Calculated properties

We ran DFT-r2SCAN on In2AsSb in #25 and found that its density is 5.568 g/cm³, its mean distance to the nearest neighbour is 2.723 Å, its lattice constant a is 4.485 Å, its lattice constant b is 4.485 Å, its lattice constant c is 18.96 Å and its mean distance from the In site to its 4 nearest neighbours is 2.745 Å.
When Co2LaGe2 in #139 is calculated with DFT-PBEsol, the resistivity times mean free path, ρλ (along c) is 8.804 10⁻¹⁶ Ω m².
We ran DFT-PBEsol on SnIn2NiAu4 in #25 (remark: doubtful: the k-mesh, or the interpolation on it, may be too coarse) and found that its density of states within about 0.2 eV of the Fermi level is 0.451 states/eV per atom.
We ran DFT-PBEsol on SnSe2O6 in #205 (-1.5% [001] uniaxial strain) and found that its energy relative to the unstrained cell is 0.305 meV/atom and its uniaxial stress, positive in tension is -0.347 GPa.
We ran LAK on rock-salt PbSe in Fm-3m (+1% biaxial strain in the (111) plane, other dimensions held) and found that its energy relative to the unstrained cell is 1.928 meV/atom and its mean in-plane stress, positive in tension is 1.016 GPa.
When Sr2BaGe3O9 in #123 is calculated with DFT (LDA), the density of states within about 0.4 eV of the Fermi level is 0.176 states/eV per atom.
When a sheet of InGaSe2 (on the lattice of InGaS2) is calculated with PBE0@PBE (remark: doubtful), the electron affinity is 3.30 eV.
When M'-lutetium orthotantalate (ε_biax = +2% in the (001) plane) is calculated with DFT-PBEsol, the longest distance from Lu to its first shell of neighbours is 2.650 Å and the strain normal to the (001) plane is -1.192 %.
When GeSi2O6 in #5 (ε_biax = -1.5% in the (001) plane) is calculated with DFT-PBEsol, the longest distance from Si to its first shell of neighbours is 1.631 Å and the strain normal to the (001) plane is 0.536 %.
We ran DFT-PBEsol on a sheet of Hf3S4Se2 (under an in-plane biaxial strain of -1.5%) and found that its hole mass (harmonic mean over directions) is 0.202 m_e.
We ran DFT-PBEsol on In3Ni2 in #164 and found that its resistivity times mean free path, ρλ (along c) is 18.62 10⁻¹⁶ Ω m².
When CsSnClI2 in Pmmm (-0.5% biaxial strain in the (001) plane) is calculated with SevenNet-0 (machine-learned potential), the volume is 44.0 Å³ per atom.
When SnGeSi2O8 in Cmm2 (+3.6% uniaxial strain along [100]) is calculated with HSE06@PBE, the theoretical band gap is 4.13 eV.
We ran DFT-PBE on VHfO4 in #14 (+1.6% [010] uniaxial strain) (remark: doubtful) and found that its density of states within about 0.4 eV of the Fermi level is 0.415 states/eV per atom.
We ran DFT-PBEsol on Hg4CdS5 in #119 and found that its formation energy is -0.31 eV per atom.
When Ag2CuSn in Pmm2 is calculated with DFT-PBE, the longest distance from Ag to its first shell of neighbours is 3.036 Å.
When MoW3Si8 in #12 (at 2.5 GPa) is calculated with PET-OMat-S (machine-learned potential), the volume is 13.5 Å³ per atom.
When NaCl-type lutetium monobismuthide is calculated with DFT-PBEsol, the volume is 28.9 Å³ per atom.
When CsCl-type MgPd in Pm-3m is calculated with LAK, the volume is 16.5 Å³ per atom. In the lab, MgPd (Pm-3m) shows a volume of 15.19 Å³/atom (diffraction).
When Zn4GeSiO8 in #82 is calculated with DFT-PBEsol, the volume is 11.7 Å³ per atom.
When Cu7InO4 in #10 (+1% [001] uniaxial strain) is calculated with MACE-MPA-0 (machine-learned potential), the volume is 14.3 Å³ per atom.
When La3Ge2N3O4 in #119 is calculated with DFT-PBE, the theoretical band gap is 0.34 eV.
When Hf2P2S in #164 is calculated with DFT-PBEsol, the bulk modulus is 72 GPa.
We ran DFT-r2SCAN on Co4NbTi in #216 (remark: doubtful) and found that its formation energy is -0.14 eV per atom.
When Hf2PbBaO6 in #25 is calculated with DFT-PBE, the mean electron effective mass is 0.95 electron masses.
We ran DFT-PBEsol on a sheet of GaInSSe (under an in-plane biaxial strain of -0.5%) and found that its electron affinity is 4.20 eV.
When WTiTe8 in #89 (ε_biax = +2.4% in the (001) plane) is calculated with r2SCANh, the theoretical band gap is 0.00 eV.
We ran MACE-MPA-0 (machine-learned potential) on Sn2NiCo in #25 (+2.4% [100] uniaxial strain) (remark: doubtful: it relaxed to a cell whose proportions differ from the given one's by over 8%) and found that its volume is 16.9 Å³ per atom.
We ran DFT-r2SCAN on Ga6AsSb5 in #8 (ε_biax = -0.5% in the (001) plane) and found that its volume is 27.6 Å³ per atom.
When Li3Zr2Ir3B in R3m (-1.5% uniaxial strain along [0001]) is calculated with DFT-PBEsol, the mean transverse strain is 0.401 %.
We ran DFT-PBEsol on LaCaAlTiO6 in F-43m and found that its lowest optical phonon at the zone centre (negative if imaginary) is -180.3 cm⁻¹, its mean electronic relative permittivity is 5.256, its long-wavelength refractive index (mean over directions) is 2.293 and its birefringence (extraordinary less ordinary index) is 0.000.
When a sheet of Pt2HfSSe5 (uniaxially strained by +2% along a shortest lattice vector, transverse dimensions unchanged) is calculated with MACE-MPA-0 (machine-learned potential), the energy relative to the unstrained cell is 3.187 meV/atom and the uniaxial stress, positive in tension is 1.334 N/m.